Calculated properties

| Compound | Space group | Case | experiment | Method | Remark | Result |
|---|---|---|---|---|---|---|
| Co | - | (001) film, about 12 Å thick, with Fe for the outermost Co | - | DFT-PBE | - | total magnetic moment per atom 1.99 μ_B/atom |
| trigonal In₂AsSb(112̄0) slab | P3m1 | d_slab = 4.5 Å | InAs0.50Sb0.50 (alloy, zinc blende, F-43m): band gap = 0.11 eV (film, 5 K, magneto-infrared transmission) | DFT-HSE06 | - | calculated band gap 2.19 eV |
| TaNbN2 | P-6m2 | - | - | DFT-PBE | doubtful: it includes the strain energy of another functional's geometry | ΔH_f -1.35 eV/atom |
| tetragonal IrNiAs | P4/nmm | neutral iridium on the arsenic site, 24-atom simulation cell | - | DFT-PBEsol | - | mean radial shift ⟨Δr⟩ of the defect's first neighbours (negative if inward) 0.055 Å; maximum atomic displacement in the host lattice 0.143 Å |
| TlBiSeTe | R3m | (11-20) surface, 6.6 Å film | - | optB88-vdW | doubtful: it includes the strain energy of another functional's geometry | surface energy σ 0.55 J m⁻² |
| orthorhombic Ni₂GaAs | Pmn2₁ | - | - | DFT-PBEsol | - | density of states N(E) averaged over approximately E_F ± 0.2 eV 0.396 states/eV per atom |
| trigonal Zr₃Mn₈Al | P3m1 | - | - | DFT-PBEsol | doubtful: differences from other cells or methods may come from unequal k-meshes, smearings or other settings | near-E_F spin polarization 3.50 %; largest atomic spin magnetic moment 0.916 μ_B |
| trigonal MgZnO₂ | P3m1 | neutral zinc vacancy, vs. pure elements, 36 atoms/cell | - | PET-OMat-S (machine-learned potential) | - | formation enthalpy 5.59 eV |
| 2H-AlN(112̄0) slab | - | d_slab = 4.7 Å | - | DFT-PBE | - | surface energy σ 2.29 J m⁻² |
| wurtzite AlAs(112̄0) slab | P6₃mc | d_slab = 12.0 Å | bulk AlAs (zincblende, F-43m): smallest direct gap = 3.0 eV | DFT-HSE06 | - | calculated direct gap E_g,dir 2.286 eV |
| griceite (LiF) | - | substitutional cadmium on the lithium site, 1/16 substitution | - | DFT-PBEsol | - | cell spin magnetic moment 0.971 μ_B; largest atomic spin magnetic moment 0.153 μ_B |
| rhombohedral Cd₃MgSe₄ | R3̄m | neutral cadmium vacancy (site 1 of 2), 32-atom simulation cell | - | DFT-PBEsol | - | density of states N(E) averaged over approximately E_F ± 0.4 eV 0.454 states/eV per atom |
| cubic Pt | Fm3̄m | - | volume = 15.08 Å³/atom (diffraction) | EAM (force field) | - | average volume per atom 15.7 Å³ per atom |
| TiH₂ | - | thin (110)-oriented layer, thickness: approx. 8 Å | - | WC | - | vacuum work function 2.81 eV |
| CaCdI4 | P2/m | sheet, 2 layers | - | PBE+D3 | - | average electron effective mass 0.43 m₀ |
| rhombohedral Hf₃ZrCN₃ | R3m | neutral nitrogen vacancy (site 1 of 3), 32-atom simulation cell | - | DFT-PBE | - | mean radial shift ⟨Δr⟩ of the defect's first neighbours (negative if inward) 0.040 Å; maximum atomic displacement in the host lattice 0.041 Å |